When undoped LaNbO4 (monoclinic fergusonite, C2/c) is measured, the band gap is 4.35 eV (powder, UV-vis diffuse reflectance).
Q: What does HSE06 give for a Zn substitutional on Nb (Zn_Nb) in scheelite LaNbO4 (1/10 substitution)?
A: The computed largest eigenvalue gap in the neighborhood of the Fermi level is 3.748 eV, the computed electronic gap between occupied and empty levels is 0.347 eV, the total spin magnetic moment of the cell is 3 μB and the highest spin magnetic moment among all atomic sites is 0.598 μB.

Q: What does LDA give for a P substitutional on S (P_S) in ordered MgS0.25Se0.75 in Pmn21 (1/4 substitution)?
A: The total spin magnetic moment of the cell is 0.999 μB and the highest spin magnetic moment among all atomic sites is 0.267 μB.